formula	space group	system	theory	remark	result	lab value
HfCu2P2(0001)	No. 164	12.2 Å thick	DFT (PBEsol)	-	electronic DOS in a window of about ±0.2 eV centered on the Fermi energy 0.171 states/eV per atom	-
pyrite-type Bi2Pt(001)	-	6.7 Å thick	RPBE	-	electronic DOS in a window of about ±0.2 eV centered on the Fermi energy 0.306 states/eV per atom	-
4H-SnS2	No. 186	isolated sheet, 3-layer slab	PBE+D3(BJ)	-	hole conductivity effective mass (directional harmonic mean) 1.980 m₀	-
AgCuAl3	P3m1	(11-20) surface, 4.2 Å film	PBE+D3(BJ)	-	work function φ 4.55 eV	-
KLiNb2Se4	P-3m1	(11-20) surface, 7.0 Å film	DFT (PBE)	doubtful: it includes the strain energy of another functional's geometry	E_surf 0.92 J/m^2	-
rhombohedral FeF3	No. 167	neutral Kr_i, simulation box of 32 atoms	HSE03	not the ground state; doubtful: the run may have ended in a false, metastable or unconverged electronic or spin state	theoretical largest energy gap near the Fermi level 1.770 eV; theoretical occupied-unoccupied gap 1.770 eV; total spin moment ms of the cell 38 μB; highest spin magnetic moment among all atomic sites 4.395 μB	-
B2 KCl	Pm-3m	(110) surface, 7.9 Å film	DFT (PBEsol)	-	VBM depth below vacuum 5.52 eV	KCl (Fm-3m): ionisation energy = 8.72 eV (photoelectric threshold)
Al5Co2Rh3	No. 12	-	DFT (PBE)	-	electronic DOS in a window of about ±0.2 eV centered on the Fermi energy 0.365 states/eV per atom	-
Nb(111)	No. 229	4.7 Å thick	DFT-LDA	-	electronic DOS in a window of about ±0.2 eV centered on the Fermi energy 0.884 states/eV per atom	-
ordered MoS1.5Se0.5	No. 156	neutral S_Se, simulation box of 24 atoms	GFN1-xTB (tight binding)	doubtful: it relaxed to a cell whose proportions differ from the given one's by over 8%	theoretical largest energy gap near the Fermi level 0.794 eV; theoretical occupied-unoccupied gap 0.794 eV	MoS1.5Se0.5 (alloy, P63/mmc): optical gap = 1.79 eV (1 layer, photoluminescence)
SnGe2Te3(010)	No. 8	8.5 Å thick	PET-MAD-S 1.6 (machine-learned potential)	-	E_surf 0.24 J/m^2	-
Pd2BaCTe	No. 25	neutral Vac_C, simulation box of 30 atoms	DFT (PBEsol)	-	electronic DOS in a window of about ±0.4 eV centered on the Fermi energy 0.440 states/eV per atom	-
NbSnS2	P63/mmc	O substituting for S, 25% O	MS2	-	electronic DOS in a window of about ±0.4 eV centered on the Fermi energy 0.296 states/eV per atom	-
hcp Pt	-	-	DFT (PBE)	-	atomic volume 15.7 Å3/atom	Pt (Fm-3m): volume = 15.08 Å³/atom (diffraction)
Sn2GeZnO4	No. 6	isolated sheet, 1L nanosheet	optB88-vdW	doubtful	average electron effective mass 3.81 m₀	-
polar orthorhombic HfO2(100)	No. 29	7.8 Å thick	DFT (PBEsol)	-	E_vac − E_CBM 3.17 eV	HfO2 (phase not stated): electron affinity = 2.7 eV